DFT results

tetragonal CaAuBi2 in P4/nmm, no. 129, Bi_{Au}[0] center, 32-atom host supercell
functional: r²SCAN
avg. 1NN radial relaxation around the defect (+ outward, − inward): 0.070 Å
largest displacement magnitude among host-lattice atoms: 0.277 Å

hexagonal ordered W0.75Mo0.25S1.5Se0.5 in P-6m2, no. 187, V_{S}[0] center (site 3 of 3), 36-atom supercell, referenced to the pure elements
functional: HSE
remark: doubtful: it includes the strain energy of another functional's geometry
formation energy E_f: 3.18 eV

PbCdZn6Se8 in P-42m, neutral Li interstitial, 32-atom cell
functional: HSE
theoretical largest spacing between adjacent energy levels near the Fermi level: 0.894 eV
theoretical occupied-unoccupied gap: 0.000 eV

hexagonal Nb2CN in P-6m2, no. 187, N_{C}[0] center, 32-atom host supercell
functional: r²SCAN
avg. 1NN radial relaxation around the defect (+ outward, − inward): 0.014 Å
largest displacement magnitude among host-lattice atoms: 0.018 Å

nine-layer rhombohedral barium ruthenium trioxide, Pb_{Ru} center (site 2 of 2), 1-in-6 replacement
functional: HSE
remark: doubtful: it includes the strain energy of another functional's geometry
substitution energy: 2.58 eV

γ-tellurium(IV) oxide(100) surface, film thickness 8.6 Å
functional: HISS
theoretical min. direct gap: 4.340 eV
observed: bulk TeO2 (alpha-TeO2 (paratellurite), P41212): smallest direct gap 3.79 eV (powder, diffuse reflectance spectroscopy)

monoclinic Sr4PdAu3Zn4 in Pm, no. 6
functional: PET-OMat-S (machine-learned potential)
K_0: 46 GPa

rhombohedral La3AlS6 in R3, no. 146
functional: HSE
theoretical E_g: 3.15 eV

cubic Ta3Sn in Pm-3n, no. 223, Si_{Sn} center, 1-in-8 replacement
functional: r²SCAN+SOC
substitution energy: -0.82 eV

trigonal U2SbN2(11-20) surface in P-3m1, no. 164, film thickness 3.8 Å
functional: GGA-PBEsol
vacuum work function: 3.41 eV

trigonal Sc3Ru2Pt in P-3m1, no. 164, Ru_{Sc}[0] center (next to 4 Pt and 4 Ru), 36-atom host supercell
functional: HSE
density of states within about 0.4 eV of the Fermi energy: 0.337 states/eV per atom

Pd2Ni2Zn3 in R-3m
functional: HSE
theoretical E_g: 0.00 eV

tetragonal vanadium(II) oxide in P4/nmm, no. 129
functional: r²SCAN
density of states within about 0.2 eV of the Fermi energy: 0.668 states/eV per atom
mean magnitude of the group velocity on the Fermi surface: 3.800 10⁵ m/s

triclinic BaIrO5 in P-1, no. 2, Ru_{Ir} center, 1-in-4 replacement
functional: vdW-DF2
density of states within about 0.4 eV of the Fermi energy: 0.502 states/eV per atom

LiLuS2 in I41/amd, (001) surface, 8.1 Å film
functional: GGA-PBEsol
γ_surf: 0.60 J m⁻²

orthorhombic Hf3Pd4Si4 in Immm, no. 71
functional: r²SCAN
ΔH_f: -0.86 eV atom⁻¹

Sc3Cu2Zn in P-3m1, neutral Zn-on-Cu antisite (site 1 of 3), 36-atom cell
functional: GGA-PBEsol
density of states within about 0.4 eV of the Fermi energy: 0.895 states/eV per atom

monoclinic Hf4NiGe4 in C2/m, no. 12, Zr_{Hf} center (14-fold site), 1-in-12 replacement
functional: r²SCAN
unit-cell edge length a: 9.882 Å
b lattice parameter: 3.755 Å
c lattice constant: 8.855 Å
mean dopant–neighbour distance over the 14 closest atoms: 3.065 Å
relative change in volume per atom: 0.286 %

tetragonal Ti2NbZn in P4/mmm, no. 123
functional: HSE
density of states within about 0.4 eV of the Fermi energy: 0.713 states/eV per atom

monoclinic Nb4MoSi3 in C2/c, no. 15, Nb_{Mo}[0] center, 32-atom host supercell
functional: MS-PBEl
density of states within about 0.4 eV of the Fermi energy: 0.557 states/eV per atom

cubic K2NaRhF6 in Fm-3m, no. 225, Ru_{Rh} center, 1-in-4 replacement
functional: HSE
theoretical occupied-unoccupied gap: 2.720 eV
net spin magnetization integrated over the cell: 1 μ_B
maximum spin magnetic moment on a single atom: 0.878 μ_B

hexagonal Mg2Mo3O8 in P63mc, no. 186, La_{Mo} center, 1-in-6 replacement
functional: SCAN
remark: doubtful: it includes the strain energy of another functional's geometry
substitution energy: -0.34 eV

orthorhombic Nb2MoVS8 in Imm2, no. 44
functional: HSE06+D3(BJ)
density of states within about 0.4 eV of the Fermi energy: 0.435 states/eV per atom

monoclinic Pd8Si2P(110) surface in C2/m, no. 12, film thickness 11.6 Å
functional: GGA-PBEsol
density of states within about 0.2 eV of the Fermi energy: 0.377 states/eV per atom

Sc3O in R-3c, (10-10) surface, 8.1 Å film
functional: r²SCAN
density of states within about 0.2 eV of the Fermi energy: 1.084 states/eV per atom

tetragonal Zr2Pt2AlBi in I-42d, no. 122
functional: PET-OMat-S+D3(BJ) (machine-learned potential)
K_0: 140 GPa

LaScPd2Ga2, (10-10) film, about 12 Å thick, with Zn for the outermost Ga
functional: HISS
density of states within about 0.2 eV of the Fermi energy: 0.474 states/eV per atom

rhombohedral Pb4Sn3S7 in R3m, no. 160, Bi_{Pb} center (site 2 of 4), 25% Bi-doped
functional: GGA-PBEsol
unit-cell edge length a: 4.165 Å
c lattice constant: 69.47 Å
mean dopant–neighbour distance over the 6 closest atoms: 2.855 Å
relative change in volume per atom: 0.255 %

monoclinic La4LuScO9 in Cm, no. 8, F_{O} center (site 7 of 9), 1-in-18 replacement
functional: BLYP
theoretical largest spacing between adjacent energy levels near the Fermi level: 3.379 eV
theoretical occupied-unoccupied gap: 0.224 eV

orthorhombic In6NPSb4 in Pmm2, no. 25, Ge_{Sb} center (site 1 of 2), 1-in-8 replacement
functional: r²SCAN
substitution energy: 0.77 eV

monoclinic ScIn2Hf4N7 in C2/m, no. 12
functional: HSE
density of states within about 0.4 eV of the Fermi energy: 0.131 states/eV per atom

monoclinic TaSn3S8 in P2/m, no. 10, V_{S}[0] center (site 2 of 4), 24-atom supercell, referenced to the pure elements
functional: r²SCAN+D3(BJ)
formation energy E_f: 2.02 eV